Crystal & Space group & Case & experiment & Theory & Volume [Å³/atom] \\
\hline
Ag₉InSn₂ & P6̄m2 & ε_biax = +2.4% in the (112̄0) plane & - & PBE & 20.3 \\
Cl₂Cu₂P₂Si & Fmm2 & - & - & PBE & 23.7 \\
Cl₃NNi₃ & Pm3̄m & - & - & PET-OMat-S (machine-learned potential) & 13.8 \\
KO₃Ta & Pm3̄m & ε_biax = -2% in the (001) plane & unstrained KO3Ta (Pm-3m): volume 12.69 Å³/atom (298 K, diffraction) & SevenNet-l3i5 (machine-learned potential) & 12.7 \\